First-principles data

Hf3Si2 [P4/mbm], Y_Hf defect (6-fold site), 1 in every 18 substituted by DFT-r2SCAN → DOS within ~0.4 eV of EF 0.635 states/eV per atom
zinc-blende aluminium arsenide(110) surface, 6.0 Å thin film by DFT-r2SCAN → average nearest-neighbour interatomic distance 2.435 angstrom, film thickness measured between the outermost atomic centers 4.435 angstrom, shortest interatomic distance 2.419 angstrom
K2ZrCl4Br2 [I4/m] by MACE-MPA-0 (machine-learned potential) → G_VRH 4.37 GPa, VRH-averaged elastic modulus E 10.96 GPa, elastic stiffness c11 11.53 GPa, elastic stiffness c12 2.84 GPa, elastic stiffness c13 6.07 GPa, elastic stiffness c33 16.00 GPa
Au10ZnAgSb2 [I4/mmm] by PET-MAD-S 1.6 (machine-learned potential) → G_VRH 14.35 GPa, VRH-averaged elastic modulus E 41.06 GPa, maximum phonon frequency at Γ (simulation cell) 149.3 cm-1, ΔE_mix vs. P4/mmm Au5AgSb and P4/mmm Au5ZnSb 2.964 meV per atom, νH 0.431, isotropic aggregate VP 2.857 km s⁻¹
SrPtIn [P2_13] by vdW-DF3-opt1 (remark: doubtful: it includes the strain energy of another functional's geometry) → formation enthalpy -0.7 eV atom⁻¹
Hf2S3Se [Pm], freestanding sheet, number of layers: 4 by r2SCAN+D3(BJ) → E_vac − E_VBM 6.3 eV
WMo [Amm2] by DFT-PBEsol → DOS within ~0.2 eV of EF 0.544 states/eV per atom
Mg5STe2Se2 [Cm] by PET-MAD-S 1.6 (machine-learned potential) → G_VRH 16.48 GPa, VRH-averaged elastic modulus E 43.96 GPa, maximum phonon frequency at Γ (simulation cell) 346.5 cm-1, ΔE_mix vs. Imm2 Mg5SSe4 and Imm2 Mg5STe4 9.635 meV per atom, νH 0.334, isotropic aggregate VP 4.452 km s⁻¹
Na2ThAg2Se4 [C2/m], (001) surface, 13.9 Å film by HISS → calculated min. direct gap 2.419 eV
V6Cu3Ag [Amm2] by PET-OMat-S (machine-learned potential) → G_VRH 50.25 GPa, VRH-averaged elastic modulus E 136.3 GPa, maximum phonon frequency at Γ (simulation cell) 298.1 cm-1, ΔE_mix vs. I4/mmm V3Cu2 and I4/mmm V3Ag2 26.77 meV per atom, νH 0.356, isotropic aggregate VP 5.488 km s⁻¹
TiVO4 [Pca2_1] by DFT-HSE06 (remark: doubtful: the cells may differ in a second way, such as a distortion that only some of them made, so their differences needn't come from the stated change) → unit-cell parameter a 5.063 angstrom, lattice parameter b 5.430 angstrom, c-axis length 9.075 angstrom
Ta4GaTe4Se4 [F-43m], Pb_Ga defect, 1 in every 4 substituted by BEEF-vdW → DOS within ~0.4 eV of EF 0.613 states/eV per atom
Ti8C4NO3 [R-3m] by DFT-PBEsol → formation enthalpy -1.8 eV atom⁻¹
InGaBAs3 [Imm2], Sn_In defect, 1 in every 5 substituted by MACE-MPA-0 (machine-learned potential) → substitution energy 0.3 eV
Mg2Sc6N(111) surface [Fm-3m], 15.7 Å thin film by DFT-r2SCAN → workfunction 4.0 eV
Ag2In2GeSe6 [Cc] by DFT-r2SCAN → unit-cell parameter a 12.85 angstrom, lattice parameter b 7.610 angstrom, c-axis length 12.81 angstrom; vs experiment: a = 12.692, b = 7.492, c = 12.644 Å (on the paper's own axes)